DFT results

NbMoSeTe3 in P3m1, neutral F interstitial, 24-atom cell / hybrid DFT (HSE06) / net spin moment of the cell: 1.609 μB / largest spin moment on one atom: 0.485 μB / density of states within about 0.4 eV of the Fermi level: 0.187 states/eV per atom / spin polarisation near the Fermi level: -38.52 %
Pb₄SnSTe₄ in C2/m, Snᵢ×, 30-atom supercell, referenced to the pure elements / DFT (r2SCAN) / defect formation energy: 2.6 eV
BaNCOI(001) surface in Pnma, slab thickness = 5.9 Å / DFT (r2SCAN) / surface energy: 0.3 J/m²
Li2CaBr4 in C2/m, Te substituting for Br (3-fold site), 1 in 20 / DFT (LDA) / net spin moment of the cell: 1 μB / largest spin moment on one atom: 0.807 μB
cobalt copper sulfide (Co₃CuS₈) in R3̄, Se(S) (next to 3 Co and 1 S), 1 out of 16 / rev-vdW-DF2 / density of states within about 0.4 eV of the Fermi level: 0.579 states/eV per atom
hollandite KCr₄O₈ / DFT (r2SCAN) / lattice constant a: 9.745 Å / lattice constant c: 2.937 Å [experiment: a = 9.76, c = 2.93 Å]
sodium mercury lead antimonide (NaHgPbSb) in F4̄3m / DFT (LDA) / shear modulus (Hill average): 9.66 GPa / Young's modulus (Hill average): 27.00 GPa / elastic constant C11: 56.64 GPa / elastic constant C12: 37.15 GPa / elastic constant C44: 9.61 GPa
strontium bismuth oxide (Sr₂Bi₂O₅) in Pnma / HSE03 / theoretical widest gap near the Fermi level: 3.062 eV / theoretical gap between filled and empty levels: 3.062 eV
scandium sulfide (Sc₃S₄) in P1̄, Br(S) (5-fold site), 1 out of 16 / hybrid DFT (HSE06) / density of states within about 0.4 eV of the Fermi level: 0.287 states/eV per atom
Y2In5Sn in Pbam, neutral In-on-Sn antisite, 32-atom cell / r2SCAN+D3(BJ)-ATM / density of states within about 0.4 eV of the Fermi level: 0.385 states/eV per atom
copper silver chloride (CuAgCl₈) in C2 / vdW-DF-cx (remark: doubtful: it relaxed to a cell whose proportions differ from the given one's by over 8%) / energy of formation: -0.5 eV per atom
sodium lithium zinc oxide (NaLiZnO₂) in P3m1, Cu(Zn), 1 out of 9 / r2SCAN+D4 / theoretical widest gap near the Fermi level: 1.163 eV / theoretical gap between filled and empty levels: 0.679 eV
intermetallic Mg₂Au₃Ag₄ in C2/m / MACE-MPA-0 (machine-learned potential) / volume: 18 Å³ per atom
Ti₂CF₂ MXene, Fᵢ×, 35 atoms per supercell / SG4 / density of states within about 0.4 eV of the Fermi level: 0.319 states/eV per atom
HfPd14Al in P4/mmm / r2SCAN+SOC / density of states within about 0.4 eV of the Fermi level: 0.904 states/eV per atom
silver tin selenide (Ag₄Sn₂Se₅) in R3̄m, (101̄1) surface, slab thickness = 7.2 Å / BLYP (remark: doubtful: it includes the strain energy of another functional's geometry) / surface energy: 0.1 J/m²
lanthanum palladium antimonide (LaPdSb₂), (100) thin film, ≈9 Å thick, Sb → Sn substitution at the outermost Sb sites / optPBE-vdW (remark: doubtful) / density of states within about 0.2 eV of the Fermi level: 0.504 states/eV per atom
intermetallic Mg₃Ag₄Al in I4/mmm / PET-OMAD-S (machine-learned potential) / shear modulus (Hill average): 28.54 GPa / Young's modulus (Hill average): 76.06 GPa / elastic constant C11: 135.3 GPa / elastic constant C12: 23.69 GPa / elastic constant C13: 68.86 GPa / elastic constant C33: 86.94 GPa
intermetallic Co₂NiCuAl₄ in Amm2, Cu(Ni)×, 32 atoms per supercell / r2SCAN+rVV10 / density of states within about 0.4 eV of the Fermi level: 0.440 states/eV per atom
hafnium platinum silicide (HfPtSi) in P2₁/m, v(Pt)× (next to 6 Hf, 2 Pt and 4 Si), 36 atoms per supercell / r2SCAN+SOC / density of states within about 0.4 eV of the Fermi level: 0.291 states/eV per atom
sodium strontium tantalum oxide (NaSrTa₂O₆) in Cmmm, v(O)× (site 3 of 3), 30-atom supercell, referenced to the pure elements / DFT (r2SCAN) (remark: doubtful: a label or description may not fit the structure that was computed) / defect formation energy: 6.9 eV
YNiGeSi(001) surface in Cmcm, slab thickness = 8.0 Å / rMS-RPBEl (remark: doubtful: it includes the strain energy of another functional's geometry) / surface energy: 1.2 J/m²
copper cadmium indium sulfide (CuCd₂InS₄) in I4̄2m, (100) surface, slab thickness = 11.3 Å / hybrid DFT (HSE06) / electron affinity: 3.7 eV
intermetallic Co₃Ni₂(112̄0) surface in R3̄m, slab thickness = 7.3 Å / DFT-PBEsol / surface energy: 2.8 J/m²
NaCl-type indium monoarsenide, Ni(In), 1 out of 16 / MACE-MPA-0 (machine-learned potential) / substitution energy: -0.3 eV
intermetallic Y₂Au₂Sn in P4₂/mnm / DFT (r2SCAN) / density of states within about 0.4 eV of the Fermi level: 0.425 states/eV per atom
Yb4Rh7Sb6 in Im-3m, Au substituting for Rh (6-fold site), 1 in 14 / DFT (r2SCAN) (remark: doubtful) / density of states within about 0.4 eV of the Fermi level: 3.842 states/eV per atom
magnesium orthogermanate in Fd3̄m / DFT (LDA) / hole mass (harmonic mean over directions): 0.898 m_e
intermetallic Ti₃In(111) surface in Pm3̄m, slab thickness = 7.1 Å / r2SCAN+SOC / density of states within about 0.2 eV of the Fermi level: 1.848 states/eV per atom
Zr2NbSe6, Te substituting for Se (next to 1 Nb and 2 Zr) in a sheet, 1 in 18 / DFT-PBEsol / work function: 5.0 eV
titanium digermanide in P6₂22 / DFT-PBEsol / energy of formation: -0.5 eV per atom
Zr4CoPt in P4/mcc / DFT (LDA) (remark: doubtful: it includes the strain energy of another functional's geometry) / energy of formation: -0.5 eV per atom